Calculated properties

cubic PdAs3 [Im-3] by DFT-r2SCAN => net magnetic moment 0.00 μB per atom
orthorhombic ErFe5Al7 [Imm2] by DFT-r2SCAN (remark: 4f moments left out) => net magnetic moment 0.80 μB per atom [expt.: ErFe5Al7 (alloy, I4/mmm): saturation moment per atom 0.1 μB (2 K, magnetization)]
monoclinic Hf6N5 [C2/m] by DFT-PBEsol => net magnetic moment 0.00 μB per atom
HfVP [P-62m] by DFT-r2SCAN => net magnetic moment 0.44 μB per atom
NiAs-type CrSb [P63/mmc] by revTPSS => net magnetic moment 0.00 μB per atom
SrPd2Al5 [Immm] by DFT-r2SCAN => net magnetic moment 0.00 μB per atom
tetragonal In2SbP [I-42d] by r²SCAN+rVV10 => net magnetic moment 0.00 μB per atom
triclinic Mn4O7 [P-1] by DFT-r2SCAN => net magnetic moment 0.00 μB per atom
Cu2ZnGeSe4 [I-4] by DFT-r2SCAN => net magnetic moment 0.00 μB per atom
wurtzite HgTe [P63mc] by r²SCAN+rVV10 => net magnetic moment 0.00 μB per atom
monoclinic Cd3(PO4)2 [P21/c] by r²SCAN+rVV10 => net magnetic moment 0.00 μB per atom
Zr3Al2O [P4/mbm] by DFT-r2SCAN => net magnetic moment 0.00 μB per atom
triclinic CuHgMn2O6 [P1] by r²SCAN+U => net magnetic moment 0.00 μB per atom
hexagonal LaAgF4 [P-6] by DFT-r2SCAN => net magnetic moment 0.00 μB per atom
orthorhombic Tm6Ni2Sn [Immm] by DFT-PBEsol (remark: 4f moments left out) => net magnetic moment 0.00 μB per atom
BeCdPb2As4 [I-42m] by r²SCAN+rVV10 => net magnetic moment 0.00 μB per atom